Calculated properties

In₂ZnSiN₄ [Pm] | MACE-MPA-0 (machine-learned potential) (remark: without LO-TO splitting) | highest zone-center phonon frequency 748 cm-1
MgZn₂Se₃ [P3̄m1] | MACE-MPA-0 (machine-learned potential) (remark: without LO-TO splitting) | highest zone-center phonon frequency 263 cm-1
Zn2SnSiP4 [I-4] | PBEsol (remark: without LO-TO splitting) | highest zone-center phonon frequency 456 cm-1
chromium disilicide (CrSi₂) [I4/mmm] | LDA (remark: without LO-TO splitting) | highest zone-center phonon frequency 501 cm-1; vs measured: CrSi2 (P6422): highest zone-centre phonon = 456 cm⁻¹ (single crystal, 295 K, circularly polarised Raman)
Pt₂NiCuAl₂ [R3m], sheared by +4.5% between the [11̄00] and [112̄0] axes | r2SCAN (remark: without LO-TO splitting) | highest zone-center phonon frequency 332 cm-1
CaAlNi₄ [F4̄3m] | r2SCAN (remark: without LO-TO splitting) | highest zone-center phonon frequency 327 cm-1
Na7TaO6 [R3] | r2SCAN (remark: without LO-TO splitting) | highest zone-center phonon frequency 680 cm-1
B2 cobalt aluminide, sheared by +3.6% between the [110] and [001] axes | PBEsol (remark: without LO-TO splitting) | highest zone-center phonon frequency 367 cm-1
RuNiMgGa [F4̄3m], lattice fixed to that of RuNiZnGa | PET-OMat-S (machine-learned potential) (remark: without LO-TO splitting) | highest zone-center phonon frequency 350 cm-1
SnSi₃ [P3m1], lattice fixed to that of GeSi₃ | SevenNet-l3i5 (machine-learned potential) (remark: without LO-TO splitting) | highest zone-center phonon frequency 477 cm-1
CuAu5 [Cmmm] | PBEsol (remark: without LO-TO splitting) | highest zone-center phonon frequency 158 cm-1
SnPb4S2Te3 [Cm] | r2SCAN (remark: without LO-TO splitting) | highest zone-center phonon frequency 226 cm-1